DFT results

## LiBiO3 (R-3c), on the lattice of LiNbO3
HSE06@PBE results
calculated bandgap energy: 2.29 eV
measured: unstrained LiBiO3 (Pccn): optical gap = 1.63 eV (diffuse reflectance)

## silver bismuth sulphide (R-3m, rhombohedral), under uniaxial strain of +2.4% in the [11-20] direction
HSE06@PBE results
calculated bandgap energy: 0.87 eV
measured: unstrained AgBiS2 (alloy, Fm-3m): band gap = 0.79 eV (photothermal deflection spectroscopy)